DFT results

- ordered GaAs$_{0.25}$P$_{0.75}$ (space group P-43m, cubic): DFT (LDA) average electron effective mass 0.27 m0
- zinc-blende BP, -3% uniaxial deformation along [111], cell otherwise fixed: MACE-MPA-0 (machine-learned potential) elastic strain energy 11.78 meV per atom, uniaxial stress (tension positive) -10.92 GPa
- rhombohedral NaN$_3$, at 7.5 GPa: mBJ calculated lowest direct bandgap 5.351 eV
- α-LiAlO2 (space group R-3m): GW (G0W0@PBE) calculated lowest direct bandgap 9.326 eV
- NaHF$_2$ (space group R-3m, rhombohedral), at 2 GPa: DFT-PBEsol unit-cell parameter a 3.371 angstrom, lattice constant c 13.74 angstrom, D$_{calc}$ 2.283 g cm⁻³, mean nearest-neighbour distance 1.420 angstrom, shortest Na–neighbor distance in the first coordination shell 2.261 angstrom, first-shell Na bond distance (max.) 2.261 angstrom; vs lab value: NaHF2 (R-3m) at ambient pressure: a = 3.468, c = 13.76 Å (298 K, X-ray powder diffraction with a tungsten internal standard), density = 2.14 g/cm³
- IrPtNiAl$_3$ (space group P4mm, tetragonal): DFT (r2SCAN) bulk elastic modulus 209 GPa
- MgCd$_2$S$_3$ (space group P3m1, trigonal): DFT (LDA) volume 23.1 A^3/atom
- RuAgRh$_2$ (space group P3m1, trigonal), lattice fixed to that of RuAgCu$_2$: DFT-PBEsol mean nearest-neighbour distance 2.593 angstrom, average distance from the Rh site to its 12 nearest neighbors 2.645 angstrom
- CdPt (space group P-6m2): DFT-PBEsol bulk elastic modulus 167 GPa
- rock-salt KBr (space group Fm-3m): r²SCAN+rVV10 volume 35.0 A^3/atom; vs lab value: volume = 35.69 Å³/atom (diffraction)
- RbS3Cl (space group R3m): SevenNet-l3i5 (machine-learned potential) (remark: without LO-TO splitting) highest phonon wavenumber at q = 0 (without LO–TO splitting) 443 1/cm
- AlB2-type VB$_2$: DFT-PBEsol bulk resistivity × MFP, basal plane 7.566 10⁻¹⁶ Ω m², ρ × λ parallel to the c axis 6.269 10⁻¹⁶ Ω m²
- K (space group Im-3m), -2.4% biaxial strain in the (110) plane: DFT (r2SCAN) volume 74.3 A^3/atom; vs lab value: unstrained K (Im-3m): volume = 75.62 Å³/atom (diffraction)
- fluorite-type LaH$_2$ (space group Fm-3m, cubic), under biaxial strain of -1% in the (001) plane: DFT-PBE (remark: without LO-TO splitting) highest phonon wavenumber at q = 0 (without LO–TO splitting) 947 1/cm
- ordered Mg$_{0.5}$Hg$_{0.5}$S (space group P-4m2, tetragonal), -3% uniaxial deformation along [001], cell otherwise fixed: PBE+D3(BJ) calculated bandgap energy 1.17 eV
- half-Heusler ZrNiSn (space group F-43m): DFT-PBEsol harmonic average of the effective mass of holes over crystal directions 0.620 m0, Voigt–Reuss–Hill shear modulus 79.76 GPa, E$_{VRH}$ 199.9 GPa, elastic stiffness c11 258.4 GPa, elastic stiffness c12 72.95 GPa, elastic stiffness c44 72.11 GPa; vs lab value: shear modulus = 85 GPa (half-Heusler, isotropic polycrystal, printed as c44, RUS), Young's modulus = 241.1 GPa (half-Heusler, polycrystal, hot-pressed, nanoindentation)